At the HSE06+D3 level, C12H12Br2Cl2CuN2 (space group P-1) (-1.5% biaxial strain in the (001) plane) shows a volume per atom of 12.1 Å³/atom. As measured, unstrained C12H12Br2Cl2CuN2 (P-1) has a volume of 12.40 Å³/atom (111 K, diffraction).

At the PBEsol+U level, Mg2GdAg (space group I4/mmm, no. 139) (under an applied pressure of 3 GPa) shows a volume per atom of 20.4 Å³/atom.